Computed values

Q: What does DFT-r2SCAN give for LiCaUF₈ in I4̄ (remark: the magnetic order is undecided)?
A: The maximum local magnetic moment is 0.86 Bohr magnetons, the Js is 0.08 T and the energy of the lowest non-ferromagnetic order relative to the ferromagnetic state is 0.0 meV per magnetic atom.

Q: What does r2SCAN+rVV10 give for HfVF₆ in Fm3̄m?
A: The volume is 16.6 Å^3/atom.
Experiment gives it a volume of 16.25 Å³/atom (diffraction).